According to SCAN, MgRuAl (space group No. 47) has an atomic volume of 18 Å3/atom.

According to MACE-MPA-0 (machine-learned potential), Ge₇Sb (space group No. 160) has an atomic volume of 21 Å3/atom.

According to LDA, MgSnPSb (space group No. 24) has an atomic volume of 28 Å3/atom.

At the BLYP level, La₂AgSi (space group No. 225) shows an atomic volume of 28 Å3/atom.

At the PBEsol level, ZnHfF₆ (space group No. 148) shows an atomic volume of 16 Å3/atom.

According to vdW-DF3-opt2, ordered InP₀.₈Sb₀.₂ (space group No. 119) has an atomic volume of 28 Å3/atom.

According to r2SCAN+D3(BJ), Hf2ZrTaSe2Te6 (space group P1) has an atomic volume of 29 Å3/atom.

According to HSE06, alpha-lead(IV) oxide (space group No. 60) (uniaxial strain ε = -1% along [100]) has an atomic volume of 13 Å3/atom. Measurements on unstrained PbO2 (Pbcn) find a volume of 13.49 Å³/atom (diffraction).

According to PBEsol, Ba5SrSSe3Te2 (space group Cm) has an atomic volume of 36 Å3/atom.

According to PBEsol, ordered YScSe₁.₅S₀.₅ (space group No. 6) (under biaxial strain of -2% in the (001) plane) has an atomic volume of 20 Å3/atom.

According to LDA, Y₄Ga₂N (space group No. 139) has an atomic volume of 22 Å3/atom.

At the GFN1-xTB (tight binding) level, CSi11 (space group P3m1) shows an atomic volume of 20 Å3/atom.

At the PBEsol level, ordered Sn₀.₂₅Ge₀.₁₂₅Si₀.₆₂₅ (space group No. 156) shows an atomic volume of 24 Å3/atom.

At the MS-PBEl level, ordered Cs₀.₅K₀.₅AgTe (space group No. 164) shows an atomic volume of 36 Å3/atom.

At the LDA level, yttrium sesquiselenide (space group No. 15) shows an atomic volume of 27 Å3/atom.

According to rMS-RPBEl, Sc3Cu2Zn (space group P4/mmm) (-1% uniaxial strain along [110]) has an atomic volume of 18 Å3/atom.